First-principles data

When HfPtBi [I4mm, tetragonal] is calculated with DFT (PBE) (remark: without LO-TO splitting), the highest phonon wavenumber at q = 0 (without LO–TO splitting) is 144 cm^-1. We ran DFT (PBE) on the TaWN2(100) surface [Imm2, orthorhombic] (5.8 Å film) and found that its surface energy γ is 2.3 J/m². We ran r2SCAN meta-GGA on a neutral C vacancy (site 2 of 3) in SnSi5C6 [P31m] (36-atom cell) and found that its average outward displacement of the defect's nearest neighbors is 0.025 Å and its maximum host-atom displacement is 0.031 Å. When LaSbO4 [Pbcn, orthorhombic] is calculated with DFT (PBE) (remark: doubtful: it includes the strain energy of another functional's geometry), the formation energy from the elements is -2.1 eV/atom. We ran DFT (PBE) on the LiPbOI(010) surface [C2/m, monoclinic] (4.1 Å film) and found that its surface energy γ is 0.2 J/m². When Ti2NbCN2 [P3m1, trigonal] is calculated with DFT (PBEsol), the electronic DOS in a window of about ±0.4 eV centered on the Fermi energy is 0.403 states/eV per atom. When the alpha-PbO2-type SnO2(001) surface (5.3 Å film) is calculated with DFT (PBEsol), the computed energy band gap is 1.0 eV. Measurements on SnO2 (Pbcn) find a band gap of 3.74 eV (film, optical transmission). We ran DFT (PBE) on the NbSiAs(100) surface [P4/nmm, tetragonal] (3.5 Å film) and found that its electronic DOS in a window of about ±0.2 eV centered on the Fermi energy is 0.844 states/eV per atom.